DFT results

* In4Ga3BSb8 (P3m1): hybrid DFT (HSE06) calculated band gap 0.00 eV
* Ti3GeC (Cmcm), (110) facet, 9.1 Å thick film: vdW-DF2 calculated band gap 0.00 eV
* InGa4AlSb6 (Cm): hybrid DFT (HSE06) calculated band gap 0.84 eV
* Ga2AlB2As5 (Cm), (010) facet, 3.7 Å thick film: DFT-PBEsol calculated band gap 1.31 eV
* Mn4GeS8 (F-43m), (001) facet, 4.6 Å thick film: hybrid DFT (HSE06) (remark: doubtful) calculated band gap 0.67 eV
* NaICl2 (P63/mmc): DFT-PBEsol calculated band gap 1.31 eV
* Ni2Si (Pmmn): DFT-PBEsol calculated band gap 0.00 eV [expt.: Ni2Si (Pnma): band gap = 0 eV (metallic, no gap)]
* Pd8Au2Te (C2/m), (110) facet, 7.8 Å thick film: OFR2 calculated band gap 0.00 eV
* Co2PtAl3 (P4/mmm), (101) facet, 10.7 Å thick film: hybrid DFT (HSE06) calculated band gap 0.00 eV
* GeSSe (P21/c): DFT (LDA) calculated band gap 1.24 eV
* Mg5Pt3 (I4/mcm), (101) facet, 7.0 Å thick film: hybrid DFT (HSE06) calculated band gap 0.00 eV
* Mg4In3Ga2 (C2/m): hybrid DFT (HSE06) calculated band gap 0.00 eV
* L12 YPd3 (Pm-3m), (111) surface, 11.7 Å film: hybrid DFT (HSE06) calculated band gap 0.00 eV [expt.: bulk YPd3 (Pm-3m): band gap = 0 eV (a metal, no gap)]
* α-BaCu2S2, (001) facet, 20.4 Å thick film: vdW-DF3-opt1 calculated band gap 0.75 eV [expt.: bulk BaCu2S2 (α, Pnma): band gap = 2.3 eV]
* In2Al3P2As3 (C2), (100) facet, 13.6 Å thick film: hybrid DFT (HSE06) calculated band gap 1.79 eV
* Ba2MnO4 (I4/mmm), (001) facet, 13.1 Å thick film: hybrid DFT (HSE06) (remark: not the ground state; doubtful) calculated band gap 0.53 eV
* In3Se4 (C2/m): HISS calculated band gap 0.00 eV [expt.: In3Se4 (phase not stated): optical gap = 0.55 eV (approximate, self-doped n-type)]
* SnBi2Sb (C2/m): DFT (r2SCAN) calculated band gap 0.00 eV
* Mn2NiO8 (P-3), sheet, 3 layers: hybrid DFT (HSE06) calculated band gap 1.98 eV
* Ti2IrSi2 (C2/m), (010) facet, 7.7 Å thick film: hybrid DFT (HSE06) calculated band gap 0.00 eV
* W2Mo3S10 (Cm), sheet, 2 layers: HSE06+D3(BJ) calculated band gap 1.75 eV [expt.: Mo0.6W0.4S2 (alloy, P63/mmc): optical gap = 1.83 eV (film, 5.2 nm, A exciton peak in optical transmission)]
* Tl2Cu2HfSe4 (C2/m), (010) facet, 7.7 Å thick film: DFT (LDA) calculated band gap 0.99 eV
* CaPd2InGa, thin film exposing the (100) face, roughly 9 angstroms thick, using the ordered phase's crystallographic axes, outermost gallium atoms replaced by silicon: HSE12 calculated band gap 0.00 eV
* ilmenite-type ZnSnO3 (R-3), (0001) surface, 9.4 Å film: DFT (LDA) calculated band gap 1.96 eV [expt.: bulk ZnSnO3 (R-3): optical gap = 3.7 eV (at an unstated temperature, by optical absorption)]
* Sc5SiSe4 (I4/m): MS1 calculated band gap 0.00 eV
* Nb4V2C3 (P31m): hybrid DFT (HSE06) calculated band gap 0.00 eV
* Zn2Al3 (P-3m1), (10-10) surface, 9.7 Å film: DFT (LDA) calculated band gap 0.00 eV
* BaNiO3 (P63mc), (11-20) facet, 11.2 Å thick film: DFT-PBEsol calculated band gap 0.63 eV
* Hf2Ni4ZnAl (P-3m1), (10-10) facet, 7.0 Å thick film: hybrid DFT (HSE06) calculated band gap 0.00 eV
* HfFeIrGa (F-43m): DFT-PBEsol calculated band gap 0.00 eV
* Ti2VC3 (I4/mmm), (100) facet, 4.5 Å thick film: DFT (r2SCAN) calculated band gap 0.00 eV
* BaAu2BiSb (P4/nmm), (100) facet, 9.9 Å thick film: DFT (r2SCAN) calculated band gap 0.00 eV